{"formula": "Ti2IClBr4", "sg": "Pm", "xc": "HSE06+D3(BJ)", "calculated smallest direct gap [eV]": 1.570}
{"formula": "Zr₃SSe₅", "sg": "P3m1", "case": "biaxial ε_∥ = -1%, (0001) plane", "xc": "HSE06+D3(BJ)", "calculated smallest direct gap [eV]": 1.539, "energy relative to the unstrained cell [meV/atom]": 2.279, "mean in-plane stress, positive in tension [GPa]": -1.598}
{"formula": "33R-SiC", "sg": "R3m", "case": "biaxial ε_∥ = +0.5%, (112̄0) plane", "xc": "GFN1-xTB (tight binding)", "calculated smallest direct gap [eV]": 3.021, "experimental value": "unstrained SiC (cubic, F-43m): smallest direct gap 6.0 eV (300 K)"}
{"formula": "Hf₂Sn₃S₁₀", "sg": "P3̄m1", "case": "shear strain of +3.6% between the [112̄0] and [0001] directions", "xc": "HSE06+D3(BJ)", "calculated smallest direct gap [eV]": 2.467}
{"formula": "MgGa2S3Se", "sg": "P1", "case": "on the lattice of CdGa2S3Se", "xc": "LDA", "calculated smallest direct gap [eV]": 2.410}
{"formula": "Cs2CdCl3I", "sg": "I4mm", "case": "on the lattice of Cs2PbCl3I", "xc": "HSE06", "calculated smallest direct gap [eV]": 3.940}
{"formula": "Ga₂TeSe", "sg": "P6̄m2", "case": "ε_[112̄0] = +2.4%, uniaxial", "xc": "GW (G₀W₀@r2SCAN)", "calculated smallest direct gap [eV]": 1.071, "experimental value": "GaTe0.5Se0.5 (alloy, monoclinic, C2/m): band gap 1.8 eV (nanostructure, photoluminescence)"}
{"formula": "In₃PAs₂", "sg": "I4̄m2", "xc": "HSE06", "calculated smallest direct gap [eV]": 0.672, "experimental value": "In3PAs2 (alloy, F-43m): band gap 0.7 eV (0 K, transmission edge and photoluminescence)"}
{"formula": "CsRbLi₃I₅", "sg": "Cm", "xc": "GW (G₀W₀@r2SCAN)", "calculated smallest direct gap [eV]": 6.082}
{"formula": "Al₂Se₂Te", "sg": "I4₁md", "case": "-4.5% axial strain along [100] at fixed cross-section", "xc": "HSE06", "calculated smallest direct gap [eV]": 3.163}
{"formula": "GaAl₄As₂Bi₃", "sg": "I4̄m2", "xc": "PBE0", "calculated smallest direct gap [eV]": 1.181}
{"formula": "AlGaTe3", "sg": "Cc", "xc": "HSE12s", "calculated smallest direct gap [eV]": 1.428}
{"formula": "BaSrO4", "sg": "Cmmm", "case": "+0.5% biaxial strain in the (100) plane", "xc": "LDA", "calculated smallest direct gap [eV]": 2.245}
{"formula": "In₃GaSe₃S", "sg": "R3m", "case": "shear strain of +4.5% between the [11̄00] and [0001] directions", "xc": "HSE06+D3(BJ)", "calculated smallest direct gap [eV]": 1.229, "energy relative to the unstrained cell [meV/atom]": 1.819, "shear stress [GPa]": 0.438}
{"formula": "AlGeSe", "sg": "R3̄m", "case": "at the lattice parameters of AlGeTe", "xc": "HSE06+D3(BJ)", "calculated smallest direct gap [eV]": 1.079}
{"formula": "GeSiC₂", "sg": "P6̄m2", "case": "ε_[11̄00] = +1%, uniaxial", "xc": "revPBE0", "calculated smallest direct gap [eV]": 3.091}
{"formula": "W₃Se₂Te₄", "sg": "P6̄m2", "case": "ε_[0001] = -2.4%, uniaxial", "xc": "MS2", "calculated smallest direct gap [eV]": 0.416}
{"formula": "AgPF₆", "sg": "Fm3̄m", "xc": "HSE06", "calculated smallest direct gap [eV]": 5.276}
{"formula": "zinc-blende ZnS", "sg": "F-43m", "xc": "HSE06", "calculated smallest direct gap [eV]": 3.233, "experimental value": "band gap 3.8 eV (sphalerite, p-type)"}
{"formula": "ZnSe", "sg": "P3m1", "case": "at the lattice parameters of ZnS", "xc": "PBEsol0", "calculated smallest direct gap [eV]": 3.675, "experimental value": "unstrained ZnSe (F-43m): band gap 2.7 eV (bulk)"}
{"formula": "ScGaAl₂N₄", "sg": "Cmmm", "case": "at 4 gigapascals", "xc": "AM05", "calculated smallest direct gap [eV]": 2.192}
{"formula": "BeCu₂Cl₄", "sg": "I4̄2m", "case": "at 8 gigapascals", "xc": "LDA", "calculated smallest direct gap [eV]": 1.982}
{"formula": "NaY2AgSe4", "sg": "P2/m", "case": "at 1 GPa", "xc": "HSE06", "calculated smallest direct gap [eV]": 2.867}
{"formula": "Ga₃AlAsSb₂P", "sg": "Pm", "xc": "PBEsol", "calculated smallest direct gap [eV]": 0.310}